DFT results

PBEsol predicts that YLaO₃ in C2/m has an a of 13.41 angstrom, a unit cell dimension b of 3.758 angstrom and a cell parameter along the c axis of 6.600 angstrom.
PBE gives WTaN₂ in Pmc2₁ an a of 2.894 angstrom, a unit cell dimension b of 5.827 angstrom, a cell parameter along the c axis of 5.051 angstrom, a theoretical density of 15.32 g cm⁻³, an avg. NN distance r_NN of 2.210 angstrom and a minimum interatomic distance of 2.202 angstrom.
PBEsol predicts that a sheet of GaInSSe has an a of 3.790 angstrom, an avg. NN distance r_NN of 2.490 angstrom, a separation of the outermost nuclei along the surface normal of 4.984 angstrom and an average distance between Se and its 3 nearest neighbours of 2.476 angstrom.
PBEsol gives Cu₃Ni₃Sb₂ in P4̄m2 an a of 3.737 angstrom and a cell parameter along the c axis of 7.544 angstrom.
PBEsol predicts that a C-on-N substitution (next to 1 Ge and 3 Si) in GeSi₂N₄ in Imma (1 out of 16) has an a of 5.582 angstrom, a unit cell dimension b of 5.647 angstrom, a cell parameter along the c axis of 7.945 angstrom, a mean dopant-site bond length (CN = 4) of 1.938 angstrom and a per-atom volume change ΔV/V_0 of 1.110 %.
PBE+D3(BJ) predicts that Sb substituting for Se in Ga2TeSe in P63mc (1 in 8) has an a of 3.966 angstrom, a cell parameter along the c axis of 16.16 angstrom, a mean dopant-site bond length (CN = 3) of 2.615 angstrom and a per-atom volume change ΔV/V_0 of 0.299 %.
PBEsol gives a Zr-on-Ti substitution (site 2 of 2) in Ti₃HfN₄ in Cmmm (8.33% zirconium-substituted, +1% equibiaxial strain in (001) ∥ cubic {110}) an a of 6.115 angstrom, a unit cell dimension b of 8.665 angstrom, a cell parameter along the c axis of 3.050 angstrom, a mean dopant-site bond length (CN = 6) of 2.187 angstrom and a per-atom volume change ΔV/V_0 of 0.989 %.
PBE+D3(BJ) gives VOBr in Pmmn an a of 3.413 angstrom, a unit cell dimension b of 3.767 angstrom, a cell parameter along the c axis of 8.264 angstrom, a theoretical density of 4.590 g cm⁻³, an avg. NN distance r_NN of 2.134 angstrom and a mean layer spacing of 8.264 angstrom. As measured, VOBr (Pmmn) has a = 3.38, b = 3.775, c = 8.425 Å (diffraction, on the paper's own axes) and a density of 4.53 g/cm³ (X-ray density).
PBEsol predicts that Nb substituting for Ta in TaWMoN3 in P3m1 (1 in 4) has an a of 2.880 angstrom, a cell parameter along the c axis of 8.550 angstrom, a mean dopant-site bond length (CN = 6) of 2.209 angstrom and a per-atom volume change ΔV/V_0 of -0.026 %.
PBE predicts that Ni substituting for Co (site 1 of 2) in WMoCo6 in P-6m2 (16.7% Ni) has an a of 5.115 angstrom, a cell parameter along the c axis of 4.093 angstrom, a mean dopant-site bond length (CN = 12) of 2.538 angstrom and a per-atom volume change ΔV/V_0 of 0.386 %.
PBEsol gives CuTi2S4 in I41/amd an a of 6.978 angstrom and a cell parameter along the c axis of 9.887 angstrom.
PBEsol gives a Pb-on-Bi substitution in NbBiZn₂N₄ in Pm (-0.75% biaxial strain in the (010) plane (indexed on the ordered cell), 1 in 4) an a of 5.290 angstrom, a unit cell dimension b of 3.187 angstrom, a cell parameter along the c axis of 6.142 angstrom, a mean dopant-site bond length (CN = 5) of 2.415 angstrom and a per-atom volume change ΔV/V_0 of -0.295 %.
rev-vdW-DF2 predicts that Bi substituting for W in WMoSe2Te2 in P3m1 (under +2.25% of biaxial strain in the (0001) plane, 1 in 4) has an a of 3.463 angstrom, a cell parameter along the c axis of 13.63 angstrom, a mean dopant-site bond length (CN = 6) of 2.920 angstrom and a per-atom volume change ΔV/V_0 of 1.399 %.
PBEsol gives a Nb-on-Sn substitution (site 1 of 2) in Sn₃GeO₈ in Cmmm (1 out of 6) an a of 6.629 angstrom, a unit cell dimension b of 6.635 angstrom, a cell parameter along the c axis of 6.304 angstrom, a mean dopant-site bond length (CN = 6) of 2.017 angstrom and a per-atom volume change ΔV/V_0 of 0.607 %.
r2SCAN+D3(BJ) gives SnGeBi₄Te₈ in Cm an a of 28.55 angstrom, a unit cell dimension b of 4.360 angstrom, a cell parameter along the c axis of 7.556 angstrom, a theoretical density of 7.260 g cm⁻³, an avg. NN distance r_NN of 3.022 angstrom and a ∠(a, c) of the conventional cell of 95.08 °.
PBEsol gives Zn₃MgO₄ in Amm2 an a of 3.263 angstrom, a unit cell dimension b of 7.797 angstrom and a cell parameter along the c axis of 7.790 angstrom.
PBEsol gives TiHfO₄ in P2₁/m an a of 5.624 angstrom, a unit cell dimension b of 3.349 angstrom and a cell parameter along the c axis of 7.187 angstrom.
PBE+D3(BJ) predicts that Sn₂Zr₂S₃Se₅ in P1 has an a of 3.740 angstrom, a unit cell dimension b of 6.467 angstrom and a cell parameter along the c axis of 12.48 angstrom.
PBEsol predicts that Sc substituting for Ta in HfTaC2 in R-3m (25% Sc) has an a of 3.205 angstrom, a cell parameter along the c axis of 15.71 angstrom, a mean dopant-site bond length (CN = 6) of 2.273 angstrom and a per-atom volume change ΔV/V_0 of 1.066 %.
PBEsol predicts that SnTiCd₂O₆ in R3 has an a of 5.373 angstrom, a cell parameter along the c axis of 14.84 angstrom, a theoretical density of 6.546 g cm⁻³, an avg. NN distance r_NN of 2.021 angstrom and an average distance between Cd and its 6 nearest neighbours of 2.324 angstrom.
PBEsol predicts that K2AuP in Cmcm has an a of 9.732 angstrom, a unit cell dimension b of 7.357 angstrom, a cell parameter along the c axis of 6.109 angstrom, a theoretical density of 4.649 g cm⁻³, an avg. NN distance r_NN of 2.834 angstrom and an average distance between Au and its 2 nearest neighbours of 2.390 angstrom. Measurements on K2AuP (Cmcm) find a = 9.787, b = 7.395, c = 6.168 Å (diffraction, on the paper's own axes).
PBEsol predicts that a Pb-on-In substitution in AlGa₂InO₆ in R3 (1 out of 4) has an a of 5.107 angstrom, a cell parameter along the c axis of 13.68 angstrom, a mean dopant-site bond length (CN = 6) of 2.309 angstrom and a per-atom volume change ΔV/V_0 of 1.483 %.
r2SCAN predicts that a Bi-on-Mg substitution (site 1 of 2) in Zn₂Mg₃O₅ in I4/mmm (1 out of 15) has an a of 3.017 angstrom, a cell parameter along the c axis of 21.88 angstrom, a mean dopant-site bond length (CN = 6) of 2.314 angstrom and a per-atom volume change ΔV/V_0 of 5.081 %.
PBE gives Ta substituting for Nb in Hf2NbN3 in P-3m1 (1 in 4) an a of 3.179 angstrom, a cell parameter along the c axis of 7.791 angstrom, a mean dopant-site bond length (CN = 6) of 2.215 angstrom and a per-atom volume change ΔV/V_0 of -0.074 %.
r2SCAN gives Ge3Si3N8 in R-3m an a of 5.645 angstrom and a cell parameter along the c axis of 13.82 angstrom.
PBEsol gives a (111) film of CdLi (approximately 8 Å thick) an a of 4.663 angstrom and an avg. NN distance r_NN of 2.796 angstrom.
PBEsol gives InBAl2SbP3 in Pmm2 an a of 3.868 angstrom, a unit cell dimension b of 7.742 angstrom, a cell parameter along the c axis of 5.587 angstrom, a theoretical density of 3.914 g cm⁻³, an avg. NN distance r_NN of 2.225 angstrom and an average nearest-neighbor distance for antimony atoms of 2.324 angstrom.
PBE gives a S-on-Sb substitution (site 2 of 4) in GaIn₃Sb₄ in Cm (dopant: S, 6.25%) an a of 15.22 angstrom, a unit cell dimension b of 4.611 angstrom, a cell parameter along the c axis of 7.988 angstrom, a mean dopant-site bond length (CN = 4) of 2.687 angstrom and a per-atom volume change ΔV/V_0 of -1.013 %.
PBE predicts that AuBe5-type Ni₅Zr has an a of 6.706 angstrom. In experiments on it, a = 6.71 Å (powder X-ray diffraction).
PBE+D3(BJ) predicts that a Sb-on-W substitution in VWS₂Se₂ in P3m1 (1 out of 4) has an a of 3.301 angstrom, a cell parameter along the c axis of 12.03 angstrom, a mean dopant-site bond length (CN = 6) of 2.624 angstrom and a per-atom volume change ΔV/V_0 of 4.090 %.
PBEsol gives an Ag-on-Ti substitution in Ru₂NbTi in P4/mmm (biaxial ε_∥ = +1% on (001), 12.5% Ag) an a of 4.418 angstrom, a cell parameter along the c axis of 3.065 angstrom, a mean dopant-site bond length (CN = 8) of 2.777 angstrom and a per-atom volume change ΔV/V_0 of 0.174 %.
PBE predicts that AlInTi₄C₂ in P6̄m2 has an a of 3.106 angstrom and a cell parameter along the c axis of 13.97 angstrom.